First-principles data

A free-standing 2D crystal of In6Te5S was studied in HSE, where its theoretical band gap equals 2.07 eV.

monoclinic ZrO2 (#14) was studied in HSE06@PBE, where its theoretical band gap equals 5.55 eV. Experimentally, ZrO2 (P21/c) has a band gap of 5.5 eV.

A sheet of W3S5Se (Cm) (1 layer) was studied in HSE, where its theoretical band gap equals 2.51 eV.

Within HSE06@PBE, rutile SnO2 (#136) is found to have a theoretical band gap of 2.75 eV. As measured, it has a band gap of 3.5 eV (n-type electrode).

Within GGA-PBE, the (10-10) surface of BaTaS3 (P63/mmc) (6.0 Å film) is found to have a theoretical band gap of 0.00 eV.

LuYIr6C4 (P6/mmm) was studied in revPBE, where its theoretical band gap equals 0.00 eV.

Within GGA-PBE, a (11-20)-oriented CoAgAs2 surface (#164) (film 7.6 angstroms in thickness) is found to have a theoretical band gap of 0.00 eV.

SnPbGe2Se4 (#6) was studied in optB86b-vdW, where its theoretical band gap equals 0.68 eV.